compound  symmetry  system  method  remark  result  lab value
Ti3Co3GeSi2  P-6  -  LDA (VWN)  -  N(E) within ~0.2 eV of EF 0.784 states/eV per atom  -
hexagonal lithium disulfide (LiS)  #194  under biaxial strain of +3% in the (0001) plane  MN15  -  calculated direct gap Eg,dir 4.631 eV  -
orthorhombic CrMoB8  #31  pressurized to 8 GPa  DFT-r2SCAN  -  calculated E_gap 0.0 eV  -
cubic Pb6SiSe8  #216  -  MACE-MPA-0 (machine-learned potential)  -  Hill shear modulus 6.76 GPa; Young's modulus (Voigt–Reuss–Hill average) 17.04 GPa; C11 18.45 GPa; C12 8.56 GPa; C44 8.33 GPa; isotropic Poisson ratio (VRH) 0.261  -
orthorhombic Ca4PbBi2O2  #25  -  AM05  -  V/N 25 Å³/atom  -
L10-ordered MnGa  -  -  DFT (LDA)  not the ground state  magnetic moment per atom 0.0 μB/atom  -
tetragonal cobalt monoboride (CoB)  #141  under biaxial strain of +1% in the (001) plane  DFT-PBEsol  -  V/N 8 Å³/atom  unstrained CoB (Pnma): volume 7.86 Å³/atom (diffraction)
tetragonal Sr6CTeCl6  #123  -  SevenNet-0 (machine-learned potential)  -  C44 10.78 GPa; isotropic Poisson ratio (VRH) 0.293; polycrystalline longitudinal sound velocity 4.315 km/s; isotropic aggregate VS 2.334 km/s; Debye temperature derived from elastic moduli 245.3 K  -
Pb5SnS5Se  Pm  -  r2SCANh  -  calculated direct gap Eg,dir 0.646 eV  -
Fe3RhPt2  P3m1  -  MACE-MPA-0 (machine-learned potential)  -  K0 173 GPa  -
Hf2NbS5Te  Cm  -1% uniaxial strain along [100]  r2SCAN+D3(BJ)  -  calculated E_gap 0.0 eV  -
orthorhombic lead hafnate (PbHfO3)  #46  sheared by +1.5% between the [001] and [010] axes  DFT-HSE06  -  calculated direct gap Eg,dir 3.554 eV; hole conductivity effective mass (directional harmonic mean) 1.304 m_e; strain energy Es 0.521 meV/atom; shear stress 0.717 GPa  unstrained PbHfO3 (perovskite, Pbam): band gap 3.4 eV (optical measurement)
hexagonal U2Ni3Al  #194  -  DFT-PBEsol  -  N(E) within ~0.4 eV of EF 1.793 states/eV per atom; spin polarization near the Fermi level 17.99 %; Hill shear modulus 56.68 GPa; Young's modulus (Voigt–Reuss–Hill average) 151.4 GPa; C11 212.6 GPa; C12 108.5 GPa  -
YZn2Al  P63/mmc  on the lattice of YPd2Al  PET-MAD-S 1.6 (machine-learned potential)  -  Hill shear modulus 36.39 GPa; Young's modulus (Voigt–Reuss–Hill average) 92.85 GPa; C11 132.9 GPa; C12 50.51 GPa; C13 53.83 GPa; C33 70.62 GPa  -
triclinic C14H12N2O4  #2  under biaxial strain of +0.8% in the (001) plane  rVV10  doubtful  CBM effective mass 3.11 m_e  -
monoclinic Na5AuCl4  #12  -  HSE03  -  calculated E_gap 3.1 eV  -
orthorhombic GaSH  #38  -  SevenNet-0+D3(BJ) (machine-learned potential)  doubtful: it relaxed to a cell whose proportions differ from the given one's by over 8%  enthalpy of formation -0.3 eV atom⁻¹  -
InAl4N2As3  I-4m2  -  DFT-r2SCAN  -  C33 118.4 GPa; C44 54.99 GPa; isotropic Poisson ratio (VRH) 0.301; theoretical Vickers hardness (Hv, empirical model) 6.923 GPa; polycrystalline longitudinal sound velocity 6.008 km/s; isotropic aggregate VS 3.205 km/s  -
orthorhombic Ag9Cu  #47  -  r2SCAN+SOC  doubtful: the k-mesh, or the interpolation on it, may be too coarse  N(E) within ~0.2 eV of EF 0.242 states/eV per atom  -
CrB-type ScSi  Cmcm  +3% biaxial strain in the (100) plane  DFT-HSE06  -  N(E) within ~0.2 eV of EF 0.401 states/eV per atom; avg. Fermi velocity vF 5.963 10⁵ m/s  -
monoclinic Mo3SSe5  #8  under biaxial strain of +0.75% in the (001) plane  MACE-MPA-0+D3(BJ) (machine-learned potential)  -  V/N 20 Å³/atom  -
orthorhombic Ru6Pt6CuNi3  #42  -  r2SCAN+rVV10  -  V/N 13 Å³/atom  -
tetragonal RbKBi2P2O  #107  -  DFT-r2SCAN  -  V/N 28 Å³/atom  -
rutile MgF2  P42/mnm  -2% biaxial strain in the (001) plane  DFT-r2SCAN  -  calculated E_gap 8.3 eV  unstrained MgF2 (P42/mnm): band gap 12.4 eV (reflectance)